Q: What does GGA-PBE give for Pb1 Se6 Zn5 in P3m1, #156?
A: The computed band gap is 0.71 eV.

Task: estimate the HSE result for silicon(IV) sulfide in Pa-3, #205.
Answer: computed band gap 0.00 eV

Task: estimate the HSE06@PBE result for O5 Sb1 Ta1 in I4mm, #107.
Answer: computed band gap 3.90 eV

Q: What does WC give for C3 Mo3 Sn2 Zr2 in P3m1, #156?
A: The computed band gap is 0.00 eV.

Q: What does r²SCAN give for YScN2 in P3m1 (+3% uniaxial strain along [0001])?
A: The computed band gap is 0.41 eV.

Task: estimate the vdW-DF-cx result for Bi4 Sb2 Te9 in C2/m, #12 (+1.5% isotropic strain within the (001) plane) (remark: doubtful: the gap is so narrow that the bands may be crossed or inverted).
Answer: computed band gap 0.10 eV

Task: estimate the HSE06@PBE result for Ge1 N4 Si2 in R3m, #160 (under uniaxial strain of +2.4% in the [1-100] direction, other dimensions fixed).
Answer: computed band gap 3.51 eV

Task: estimate the HSE06@PBE result for R-diniobium pentoxide (-2% isotropic strain within the (001) plane) (remark: doubtful: the result may owe much to the strain of another method's geometry).
Answer: computed band gap 4.53 eV
In the lab, Nb2O5 (phase not stated) shows a band gap of 3.4 eV (n-type).

Task: estimate the revPBE result for fluorite-type AuIn<sub>2</sub>.
Answer: computed band gap 0.00 eV
In experiments on AuIn2 (Fm-3m), the band gap is 0 eV (a metal, no gap).

Q: What does HSE06@PBE give for beta-quartz germanium(IV) oxide?
A: The computed band gap is 5.13 eV.
Experimentally, GeO2 (rutile, P42/mnm) has a band gap of 4.68 eV (10 K, optical absorption).

Task: estimate the r²SCAN result for Au2 In1 Sb1 in P-6m2, #187 (at the lattice parameters of InCu<sub>2</sub>Sb).
Answer: computed band gap 0.00 eV

Task: estimate the HSE result for Ca1 O6 Pb1 Sn1 Ti1 in F-43m, #216.
Answer: computed band gap 4.68 eV